perovskite BaTiO3:Ca (1 Ca_Ba per 8 f.u.), stress-free, space group Cm, pseudocubic axes a ≤ b ≤ c; PBEsol (remark: not checked against measurements; functionals give different space groups); lattice parameter along the a axis: 3.955 angstrom; lattice parameter b: 3.955 angstrom; cell length c: 4.013 angstrom; V_cell/Z: 62.77 Å³; mean octahedron–anion–octahedron bond angle: 172.2 degrees; max(abs(α − 90°), abs(β − 90°), abs(γ − 90°)): 0.2 degrees
FE o-phase HfO2 (Pca2_1) containing clusters of adjacent substitutional La atoms (12.5% of cations) and compensating O vacancies (3.12% of O sites), relaxed lattice, Hf28La4O62 simulation cell; PBEsol (remark: not checked against measurements; the polar phase is strongly distorted); cell parameter a: 5.239 angstrom; lattice constant b: 5.112 angstrom; c-axis length: 5.162 angstrom
Sc-substituted wurtzite GaN (41.7% of all cation sites) with substitution limited to every second c-plane cation layer, relaxed lattice, Ga28Sc20N48 simulation cell; r2SCAN+rVV10; cell parameter a: 3.326 angstrom; c-axis length: 5.235 angstrom
La-substituted Al0.67Sc0.33N in the zinc blende structure, with a La cation site fraction of 8.33%, zero external stress, random alloy modelled by one Al28Sc16La4N48 SQS; r2SCAN (remark: not checked against measurements); cell parameter a: 4.632 angstrom
L12 Pb3La; RPBE; unit-cell edge length a: 5.038 angstrom; vs experimental value: a = 4.893 Å (cubic)
perovskite-type SrTiO3, (111) film clamped to the lattice of SrVO3, space group P-1, pseudocubic axes a ≤ b ≤ c; r2SCAN+rVV10 (remark: not checked against measurements); lattice parameter along the a axis: 3.856 angstrom; lattice parameter b: 3.859 angstrom; cell length c: 3.870 angstrom; V_cell/Z: 57.55 Å³; mean octahedron–anion–octahedron bond angle: 171.4 degrees; max(abs(α − 90°), abs(β − 90°), abs(γ − 90°)): 1.4 degrees
rutile TiO2 supercell (8 formula units) with 2 P substituting for Ti and 2 N for O, most stable configuration found, cell and ions fully relaxed, C2 symmetry, ideal rutile axes (a ≤ b); r2SCAN+rVV10 (remark: not checked against measurements; the rutile cell is partly reconstructed); lattice parameter along the a axis: 4.633 angstrom; lattice parameter b: 4.633 angstrom; cell length c: 2.992 angstrom; V_cell/Z: 31.88 Å³; max(abs(α − 90°), abs(β − 90°), abs(γ − 90°)): 4.7 degrees
NiSi [Pmmn], cell chosen so that a < b; PBEsol; unit-cell edge length a: 2.9514 angstrom; lattice parameter b: 3.276 angstrom; unit cell dimension c: 4.6738 angstrom; vs experimental value: a = 3.027 Å (powder XRD, on the paper's own axes)